Simulation summary

| Crystal | Symmetry | System | Method | Remark | Volume [Å³/atom] | observed |
|---|---|---|---|---|---|---|
| C₁₈H₁₂Br₄ | P1̄ | - | r²SCAN+D3(BJ) | - | 12.6 | - |
| AlCo₇ | Fm3̄m | (001) plane strained biaxially by +1.5% | AM05 | - | 10.6 | - |
| CuCa₃N₂O | P4/mmm | +1% uniaxial strain parallel to [001] | HSE12s | - | 14.9 | - |
| C₂H₃As | Cmc2₁ | - | LDA | doubtful: it relaxed to a cell whose proportions differ from the given one's by over 8% | 11.6 | - |
| SnLi₃ | Fm3̄m | - | TM | - | 16.8 | - |
| C₃H₅N₉ | P1̄ | - | r²SCAN+D3(BJ) | - | 9.6 | volume = 9.92 Å³/atom (150 K, diffraction) |
| CuLuBaS₂Se | Cmcm | - | PBEsol | - | 22.8 | - |
| W₈SiC₃ | R3̄m | - | SevenNet-l3i5 (machine-learned potential) | - | 13.5 | - |
| Sc₃GeN | Pm3̄m | at 6 GPa | r²SCAN+SOC | - | 15.7 | - |
| Mo₂V₄ZrHfC₆ | Pm | - | PET-OMat-S (machine-learned potential) | - | 11.3 | - |
| Ir₂ZrSiGe | I4mm | -4.5% uniaxial strain parallel to [001] | SOGGA11 | - | 16.1 | - |
| Mg₂CuPt₂MnTi₂ | P4̄m2 | - | HSE06 | - | 14.6 | - |
| SnBa | R3̄m | - | r²SCAN | - | 42.0 | SnBa (Cmcm): volume = 38.53 Å³/atom (diffraction) |
| AlCuPd₂ | P4/mmm | - | r²SCAN+rVV10 | - | 13.4 | - |
| NbRu₄C₃N₂ | R3̄m | - | r²SCAN | - | 10.4 | - |
| VSCl | C2/m | -0.8% uniaxial strain parallel to [010] | rev-vdW-DF2 | - | 18.1 | - |
| Ca2CdPBi | Cmc21 | -1.5% uniaxial strain along [100] | GAM | - | 28.5 | - |
| Rb₂KCs₃O₆ | Imm2 | (001) plane strained biaxially by -1.2% | SevenNet-l3i5 (machine-learned potential) | - | 24.7 | - |
| GaSn₂Ti₃Zr₃ | P6̄2m | - | HSE06 | - | 20.0 | - |
| ZrTa₄Te₁₀ | R3m | - | r²SCAN+rVV10 | - | 28.0 | - |
| Ir₂Mo₅Ti | P4̄m2 | - | PBEsol | - | 15.1 | - |
| Mo₂Cu₂O₇ | P1̄ | - | SevenNet-0 (machine-learned potential) | - | 12.9 | - |
| NiCr₃ | Pm3̄n | - | PBEsol | - | 10.9 | - |
| BaAs | P6̄m2 | - | r²SCAN | - | 36.6 | - |
| Cu2SnTe3 | Cc | P1 order | r²SCAN | - | 28.7 | - |
| In3B3PSb5 | Pmm2 | - | PBEsol | - | 20.7 | - |
| Al₂Ga₆N₅Sb₃ | R3m | - | r²SCAN | - | 17.1 | - |
| Fe₄Au₂Pt | Cmmm | - | EAM (force field) | - | 13.2 | - |
| lanthanum antimonide | P4/mmm | - | PBEsol | - | 29.7 | LaSb (Fm-3m): volume = 34.35 Å³/atom (diffraction) |
| SnPbAg₂O₄ | P6̄m2 | - | PBEsol | - | 16.4 | - |
| Nb₇Ta₂ | C2/m | at 2 GPa | PET-OMAD-S (machine-learned potential) | - | 17.4 | - |
| SnS2 | Fd-3m | - | PET-MAD-S 1.6+D3(BJ) (machine-learned potential) | - | 23.1 | - |